Within PBE+D3, HgTe (P3221) is found to have a mean atomic volume of 31 Å³ per atom. In experiments on HgTe (F-43m), the volume is 33.85 Å³/atom (diffraction).